First-principles data

With DFT-PBE, we obtain for K₂HgSn [Cmcm, orthorhombic] a volume per atom of 39.0 A^3/atom.
With r2SCAN+U, we obtain for FeMoF₆ [P2/c, monoclinic] a theoretical density of 4.16 g/cc and an energy relative to competing phases of 8 meV per atom.
Calculations on FeSiF₆ [P1̄, triclinic] with r2SCAN+U yield a calculated direct band gap of 3.50 eV.
Calculations on K₂Zn₃Te₄ [C222, orthorhombic] with HSEsol yield a net magnetic moment μ of 0.00 μB/atom.
With vdW-DF-cx, we obtain for 2H-LiNbSe2 [P63/mmc] a theoretical density of 5.99 g/cc.
With PBE+U, we obtain for MnPoF₆ [Fm3̄m, cubic] an enthalpy of formation of -2.74 eV per atom.
With HSEsol, we obtain for K₂CuAuCl₆ [P2₁/c, monoclinic] a calculated band gap Eg of 1.55 eV.
In the lab, K2ZnS2 (Ibam) shows an optical gap of 3.9 eV (powder, diffuse reflectance). Calculations on K2ZnS2 [Ibam] with DFT-HSE06 yield a calculated direct band gap of 3.91 eV.
Calculations on Ag₃AsSe₃ [R3c, rhombohedral] with DFT-PBE yield a theoretical density of 6.02 g/cc, an energy relative to competing phases of 11 meV per atom and an energy of cohesion of 2.73 eV per atom.
With HSEsol, we obtain for K3CuS2 [P42/mcm] a calculated band gap Eg of 2.87 eV.
Calculations on MnCrIr2O5F3 [P21/c] with r2SCAN+U yield a maximum local moment m_max of 4.20 Bohr magnetons, a net magnetization of 0.00 T, a magnitude of the spin polarisation P at the Fermi energy of 0.0 % and an energy gain of the FM state over the most stable alternative spin configuration of -14 meV per magnetic atom.
In the lab, TiF2 (Fm-3m) shows a volume of 11.42 Å³/atom (diffraction). Calculations on titanium difluoride (TiF₂) [P4₂/mnm, tetragonal] with r2SCAN+U yield a volume per atom of 13.4 A^3/atom.
With DFT-PBE, we obtain for NaPt4B4 [I4/m] a theoretical density of 11.48 g/cc, an energy relative to competing phases of 108 meV per atom, an energy of cohesion of 5.56 eV per atom and an electronic DOS g(EF) of 0.32 per eV per atom.
With DFT-r2SCAN, we obtain for IrZn [P63/mmc] a shear modulus of 90 GPa and a Young's modulus of 240 GPa.
Calculations on CoFeF₇ [Imma, orthorhombic] with DFT-r2SCAN yield a maximum local moment m_max of 3.91 Bohr magnetons, a net magnetization of 0.00 T and an energy gain of the FM state over the most stable alternative spin configuration of -68 meV per magnetic atom.
With r2SCAN, on the structure from r2SCAN, of the electrons alone, at long wavelengths, we obtain for Tl₂SiCl₆ [Fm3̄m, cubic] a refractive index n (r2SCAN) of 1.897 and a Δn (r2SCAN) of 0.000.
Calculations on Zn₃Si₂S₇ [C222₁, orthorhombic] with DFT-r2SCAN yield a volume per atom of 20.8 A^3/atom.
With DFT-r2SCAN, we obtain for Cs₄Ni₃IrO₈ [Amm2, orthorhombic] a volume per atom of 22.6 A^3/atom.
With DFT-PBE, we obtain for KBaSb [P6₃/mmc, hexagonal] a net magnetic moment μ of 0.00 μB/atom.
With DFT-r2SCAN, we obtain for LaNiH₇ [P6₃/mmc, hexagonal] a net magnetic moment μ of 0.00 μB/atom.
Calculations on RbAgI₂ [Cmcm, orthorhombic] with DFT-r2SCAN yield a volume per atom of 41.6 A^3/atom.
With DFT-r2SCAN, we obtain for Mg2VO3 [C2/m] an enthalpy of formation of -2.72 eV per atom.
Calculations on MoRe₃Al₄ [P4mm, tetragonal] with DFT-PBE yield an enthalpy of formation of -0.30 eV per atom.
With DFT-r2SCAN, we obtain for sodium manganese dioxide (NaMnO₂) [Cmmm, orthorhombic] a calculated direct band gap of 1.69 eV.
With DFT-PBE, we obtain for Cr₂SiO₆ [P4₂/mnm, tetragonal] a maximum local moment m_max of 1.63 Bohr magnetons, a net magnetization of 0.00 T, a magnitude of the spin polarisation P at the Fermi energy of 0.0 % and an energy gain of the FM state over the most stable alternative spin configuration of -15 meV per magnetic atom.
With DFT-r2SCAN, we obtain for TlIF₆ [R3̄m, rhombohedral] a theoretical density of 5.23 g/cc and an energy of cohesion of 2.79 eV per atom.
Calculations on BaAl₃ [Cmcm, orthorhombic] with DFT-r2SCAN yield a volume per atom of 26.3 A^3/atom.
Calculations on Sr₂ScOsO₆ [P4/mmm, tetragonal] with DFT-r2SCAN yield an enthalpy of formation of -2.67 eV per atom.
With r2SCAN+U, we obtain for Mn4NCl5 [P31m] a volume per atom of 21.4 A^3/atom.
With DFT-r2SCAN, we obtain for NaCuSe₂ [Pnnm, orthorhombic] a calculated band gap Eg of 0.70 eV.
Measurements on CrCl2 (Pnnm) find a density of 2878 kg/m³ (298 K). With r2SCAN+U+rVV10, we obtain for chromium(II) chloride (CrCl₂) [Immm, orthorhombic] a theoretical density of 2.62 g/cc and an energy relative to competing phases of 91 meV per atom.
Calculations on Ge2TeS [R3m] with DFT-PBE yield an enthalpy of formation of -0.12 eV per atom.